First-principles data

We ran DFT (PBEsol) on As3CsHgO6 (R3) and found that its lowest zone-centre optic mode frequency (negative when imaginary) is 45.76 1/cm, its orientationally averaged electronic relative permittivity εr,∞ is 4.550 and its polarization-averaged long-wavelength refractive index is 2.133. We ran SevenNet-0 (machine-learned potential) on anatase-type SnO2 (I41/amd) and found that its elastic constant C44 is 28.69 GPa, its polycrystalline Poisson's ratio ν (Hill average) is 0.366, its polycrystalline P-wave velocity is 5.670 km/s, its polycrystalline transverse sound velocity is 2.606 km/s and its Debye characteristic temperature from elastic data is 360.7 K. Experiment gives SnO2 (P42/mnm) a Poisson's ratio of 0.29 (single crystal, Voigt-Reuss-Hill average of ultrasonic elastic constants). Experiment gives SnO2 (rutile, P42/mnm) a longitudinal speed of sound of 7.02 km/s, a transverse speed of sound of 3.84 km/s and a Debye temperature of 554.8 K (298 K, from elastic constants, Hill average of measured single-crystal constants). When the zinc palladium oxide ZnPdO2 (Pmna) is calculated with DFT (PBE), the crystallographic density Dx is 6.728 g/cc, the mean nearest-neighbor separation is 2.034 angstrom, the lattice constant a is 5.374 angstrom, the b is 4.292 angstrom, the unit cell dimension c is 4.362 angstrom and the mean distance between the zinc site and the 4 closest atoms is 2.041 angstrom. We ran PET-OMAD-S (machine-learned potential) on the cadmium zinc oxide CdZn5O6 (Cm) and found that its V/N is 12.5 Å3/atom. We ran r2SCAN meta-GGA on rock-salt silver chloride (+2.4% equibiaxial strain in (111)) and found that its theoretical energy band gap is 1.38 eV. Experiment gives unstrained AgCl (rock-salt, Fm-3m) a band gap of 3.2 eV (300 K, indirect). When TaHf5 (P-62m) (on the lattice of ScHf5) is calculated with DFT (PBE), the density of states N(E) averaged over approximately EF ± 0.2 eV is 1.160 states/eV per atom. We ran B3LYP on indium(I) chloride (I4/mmm) and found that its theoretical minimum vertical band gap is 2.776 eV. When antimony selenoiodide (Pnma) is calculated with HSE06@PBE, the theoretical minimum vertical band gap is 1.981 eV.